formula, space group, system, functional, remark, result, measured
hafnium tin selenide (Hf2SnSe6), -, "neutral Hf_Sn in a sheet, periodic cell with 36 atoms", hybrid DFT (HSE06), -, electron affinity (EA) 5.4 eV, -
FeOCl-type ZrNCl, -, "ultrathin sheet, 3 monolayers", GW (G0W0 from r2SCAN), -, theoretical direct band gap 3.067 eV, "bulk ZrNCl (R-3m): smallest direct gap 3.4 eV (at an unstated temperature, by optical absorption)"
YInO3, Pnma, "(001) surface, 8.2 Å film", SG4, -, electron affinity (EA) 3.7 eV, -
indium gallium aluminum antimonide (In2GaAl2Sb5), No. 119, "(100) facet, 4.5 Å thin film", PBEsol+D3, -, theoretical direct band gap 0.976 eV, -
TiBrI2, No. 38, "Sn_Ti, 1 in every 8 substituted", rev-vdW-DF2, -, average DOS within approximately ±0.4 eV of the Fermi level 0.754 states/eV per atom, -
zirconium niobium chromium carbide (ZrNb4CrC6), No. 10, -, DFT-PBEsol, not the ground state, average DOS within approximately ±0.4 eV of the Fermi level 0.414 states/eV per atom; spin polarization near the Fermi level 13.06 %; largest atomic spin magnetic moment 1.657 μB, -
Mg2InBi intermetallic, No. 123, "Pb_Bi, 1 in every 8 substituted", hybrid DFT (HSE06), -, average DOS within approximately ±0.4 eV of the Fermi level 0.336 states/eV per atom, -
AlAgSTe, No. 24, "I_Te, 1 in every 8 substituted", SCAN, doubtful: it includes the strain energy of another functional's geometry, energy of substitution 1.1 eV, -